First-principles data

At the DFT-LDA level, a (11-20)-oriented Hg$_{2}$ZnS$_{2}$Se surface (P3m1, No. 156) (8.3 Å thick film) shows a calculated min. direct gap of 0.921 eV. At the HSE06@PBE level, Cd$_{2}$PI (P3m1, No. 156) shows a calculated min. direct gap of 0.854 eV. According to HSE06@PBE, the (11-20) surface of LaYO3 (P3m1) (5.7 Å film) has a calculated min. direct gap of 4.005 eV. At the GGA-PBEsol level, a (001)-oriented trirutile-type MgTa$_{2}$O$_{6}$ surface (13.8 Å thick film) shows a calculated min. direct gap of 2.658 eV. Experimentally, bulk MgTa2O6 (P42/mnm) has a band gap of 4.28 eV (absorption edge in optical transmission). According to r²SCAN, Hf$_{2}$ZrS$_{4}$Te$_{2}$ (C2/m, No. 12) has a calculated min. direct gap of 1.071 eV. At the HSE level, the (010) surface of Ga2AlNAs2 (Imm2) (3.8 Å film) shows a calculated min. direct gap of 1.524 eV. According to HSE, a sheet of GeSb2Te4 (R3m) (2 layers) (remark: doubtful: the gap is so narrow that the bands may be crossed or inverted) has a calculated min. direct gap of 0.134 eV. According to HSEsol, NiAs-type MgTe (P63/mmc) has a calculated min. direct gap of 2.433 eV. As measured, MgTe (F-43m) has a band gap of 3.5 eV (quoted in the Experimental column of Table 1).